DFT results

crystal; space group; case; expt.; functional; result
intermetallic CoNi2Cu; C2/m, monoclinic; -1% (001) biaxial strain; -; PET-OMat-S (machine-learned potential); V/N 10.9 Å3/atom
TiPtPd2Si4; Pm; -; -; PBEsol; "a-axis length 5.540 Å; unit cell dimension b 3.465 Å; cell parameter along the c axis 6.213 Å; ρ 7.911 g/cm³; average distance from each atom to its closest neighbor 2.457 Å; conventional unit-cell parameter β 90.16 degrees"
Ga3B3N5As; Cm, monoclinic; -; -; PBEsol; V/N 11.1 Å3/atom
SrAl2HfO6; R32; -; -; HSE06@PBE; calculated direct gap Eg,dir 5.629 eV
rhombohedral CdSnO3; -; -; -; PET-OMat-S (machine-learned potential); V/N 13.6 Å3/atom
SiGe; P-3m1; +2.4% biaxial strain in the (11-20) plane; -; Tersoff (force field); lowest zone-center optical phonon frequency (negative if imaginary) 142.7 cm^-1
tantalum arsenide TaAs; I41md, tetragonal; -; -; HSE03; calculated electronic band gap 0.00 eV
Sr2HfSnO6; P4/mmm; -; -; PBE; V/N 14.1 Å3/atom
SC16 GaAs; -; at a pressure of 2 GPa; GaAs (F-43m) at ambient pressure: volume = 22.59 Å³/atom (diffraction); PET-OMat-S (machine-learned potential); V/N 21.2 Å3/atom
Cd3SeTe2; P-3m1, trigonal; -; -; MS2; density of electronic states g(E) within roughly 0.2 eV on either side of the Fermi level 0.324 states/eV per atom
TiNiSi2; P4/mmm; +1.6% uniaxial strain along [001]; -; PBEsol; "a-axis length 3.759 Å; cell parameter along the c axis 3.557 Å; ρ 5.378 g/cm³; average distance from each atom to its closest neighbor 2.587 Å; distance from nickel to the closest atom in its first coordination shell 2.587 Å; longest Ni–neighbour distance in the first coordination sphere 2.658 Å"
lutetium bismuth aluminum oxide LuBiAl2O6; P4/mmm, tetragonal; at a pressure of 10 GPa; -; HSE06@PBE; calculated direct gap Eg,dir 4.785 eV